According to PET-MAD-S 1.6 (machine-learned potential), N4NbTi3 (space group P4/mmm) has a volume of 9.9 Å^3/atom.
According to rev-vdW-DF2, hexagonal B2Nb (uniaxially strained by -1% along [0001]) has a volume of 9.3 Å^3/atom.
In experiments on BaF2 (Fm-3m), the volume is 19.86 Å³/atom (diffraction). At the RPBE level, fluorite-type BaF2 shows a volume of 21.5 Å^3/atom.
According to PET-OMat-S (machine-learned potential), ZrTaCN (space group P3m1) has a volume of 11.7 Å^3/atom.
At the PET-MAD-S 1.6 (machine-learned potential) level, Al2C2Nb3W (space group P3m1) shows a volume of 14.2 Å^3/atom.
As measured, Ag (Fm-3m) has a volume of 17.06 Å³/atom (diffraction). According to r2SCAN+D4, Ag (space group Fm-3m) has a volume of 17.1 Å^3/atom.
Experimentally, CSi (F-43m) at ambient pressure has a volume of 10.35 Å³/atom (diffraction). According to Tersoff (force field), zinc-blende CSi (external pressure of 9 GPa) has a volume of 10.0 Å^3/atom.
According to DFT-LDA, LiTi2 (space group I4/mmm) has a volume of 16.9 Å^3/atom.
At the GGA-PBEsol level, ordered AlP0.5As0.5 (space group P-4m2) shows a volume of 21.6 Å^3/atom.
At the GGA-PBEsol level, In3Rh (space group Pm-3m) shows a volume of 19.4 Å^3/atom.
According to r²SCAN, MgCu2-type SrAl2 (space group Fd-3m) has a volume of 23.5 Å^3/atom.
At the GGA-PBE level, MoTiGe2Si2 (space group F222) shows a volume of 14.8 Å^3/atom.
At the GGA-PBEsol level, Si2TaV (space group P-6m2) shows a volume of 19.2 Å^3/atom.
At the MACE-MPA-0 (machine-learned potential) level, AgS2Sc (space group R-3m) shows a volume of 19.7 Å^3/atom.
Measurements on Be (P63/mmc) find a volume of 8.11 Å³/atom (diffraction). At the GGA-PBEsol level, Be (space group P6_3/mmc) shows a volume of 7.8 Å^3/atom.
Experimentally, CaTe (Fm-3m) has a volume of 31.93 Å³/atom (diffraction). According to PET-OMat-S (machine-learned potential), rock-salt CaTe (space group Fm-3m) has a volume of 32.8 Å^3/atom.
According to GGA-PBEsol, O8PbSi3 (space group Immm) has a volume of 9.3 Å^3/atom.
According to r²SCAN, CNTi2 (space group P4/mmm) has a volume of 9.8 Å^3/atom.
Measurements on K2Te (Fm-3m) find a volume of 45.15 Å³/atom (diffraction). At the GGA-PBEsol level, K2Te (space group Fm-3m) shows a volume of 43.9 Å^3/atom.
In the lab, unstrained InN (P63mc) shows a volume of 15.39 Å³/atom (diffraction). At the GFN1-xTB (tight binding) level, w-InN (biaxial ε∥ = +2.4%, (0001) plane) shows a volume of 17.9 Å^3/atom.
At the GGA-PBE level, CaNi2Si2 (space group I4/mmm) shows a volume of 15.5 Å^3/atom.
According to r²SCAN, β1-Cu3Al (space group Fm-3m) (at 15 GPa) has a volume of 11.1 Å^3/atom.
As measured, unstrained Sb (R-3m) has a volume of 30.20 Å³/atom (diffraction). According to GGA-PBEsol, rhombohedral Sb (space group R-3m) (+1% biaxial strain in the (0001) plane) has a volume of 30.2 Å^3/atom.
According to PET-OMAD-S (machine-learned potential), Pb2Si (space group Fm-3m) has a volume of 28.4 Å^3/atom.